LaF3 (P-3c1): theory against experiment

C11: calculated: DFT (r2SCAN) 180 GPa | measured: 180 GPa (Brillouin scattering)
Lattice constant c: calculated: hybrid DFT (HSE06) 7.354 Å | measured: 7.37 Å (hexagonal, single crystal)
C12: calculated: DFT (r2SCAN) 89.5 GPa | measured: 88 GPa (single crystal, 298 K)